When MgS (Fm-3m) is measured, the highest zone-centre phonon is 240 cm⁻¹ (infrared spectroscopy). With DFT-PBEsol, we obtain for MgS (magnesium sulfide) (F-43m) (remark: without LO-TO splitting) a highest Γ-point phonon frequency of 332 cm⁻¹.
Experiment gives unstrained Li2O (antifluorite, Fm-3m) a highest zone-centre phonon of 520 cm⁻¹ (powder, Raman spectroscopy). With PET-MAD-S 1.6 (machine-learned potential), we obtain for α-Li2O ((110) plane strained biaxially by +2.4%) (remark: without LO-TO splitting) a highest Γ-point phonon frequency of 555 cm⁻¹.
Calculations on rock-salt VN (Fm-3m) with MACE-MPA-0 (machine-learned potential) (remark: without LO-TO splitting) yield a highest Γ-point phonon frequency of 234 cm⁻¹.
Calculations on B2 YZn (Pm-3m) (-1% biaxial strain in the (111) plane) with DFT-PBE (remark: without LO-TO splitting) yield a highest Γ-point phonon frequency of 161 cm⁻¹.
Calculations on InGaO3 (indium gallium oxide) (R-3) (+2% biaxial (0001) strain at constant perpendicular cell length) with SevenNet-l3i5+D3(BJ) (machine-learned potential) (remark: without LO-TO splitting) yield a highest Γ-point phonon frequency of 590 cm⁻¹.
With DFT-PBEsol, we obtain for intermetallic FeAl2 (I4/mmm) (keeping the RuAl2 lattice) (remark: without LO-TO splitting) a highest Γ-point phonon frequency of 426 cm⁻¹.
With MACE-MPA-0 (machine-learned potential), we obtain for Sc2GaN3 (scandium gallium nitride) (Immm) (keeping the Sc2InN3 lattice) (remark: without LO-TO splitting) a highest Γ-point phonon frequency of 499 cm⁻¹.
With PET-OMat-S (machine-learned potential), we obtain for CsCl-type YCu (remark: without LO-TO splitting) a highest Γ-point phonon frequency of 141 cm⁻¹.
With PET-OMAD-S (machine-learned potential), we obtain for ZrTiC2 (Pmmn) (remark: doubtful: it relaxed to a cell whose proportions differ from the given one's by over 8%; without LO-TO splitting) a highest Γ-point phonon frequency of 799 cm⁻¹.
With PET-OMat-S+D3(BJ) (machine-learned potential), we obtain for Cd2BeSeTe2 (P3m1) (remark: without LO-TO splitting) a highest Γ-point phonon frequency of 518 cm⁻¹.
With PET-OMat-S (machine-learned potential), we obtain for Pb3Be3S2Se4 (P4mm) (remark: without LO-TO splitting) a highest Γ-point phonon frequency of 705 cm⁻¹.
With DFT-PBE, we obtain for PbSiGe2 (P3m1) (keeping the SnSiGe2 lattice) (remark: without LO-TO splitting) a highest Γ-point phonon frequency of 374 cm⁻¹.
With revPBE+D3(BJ), we obtain for hcp Ag (P63/mmc) (remark: without LO-TO splitting) a highest Γ-point phonon frequency of 192 cm⁻¹.
With DFT-PBEsol, we obtain for K2TeO3 (P-3) ((0001) plane strained biaxially by -4.5%) (remark: without LO-TO splitting) a highest Γ-point phonon frequency of 766 cm⁻¹.
In experiments on unstrained C (diamond, Fd-3m), the highest zone-centre phonon is 1332 cm⁻¹ (single crystal, Raman). With GFN1-xTB (tight binding), we obtain for C (Fd-3m) (+3% biaxial (001) strain at constant perpendicular cell length) (remark: without LO-TO splitting) a highest Γ-point phonon frequency of 1251 cm⁻¹.
With PET-MAD-S 1.6+D3(BJ) (machine-learned potential), we obtain for WMoO4 (tungsten molybdenum oxide) (P-6m2) (+0.5% strain applied along the [1-100] axis) (remark: without LO-TO splitting) a highest Γ-point phonon frequency of 779 cm⁻¹.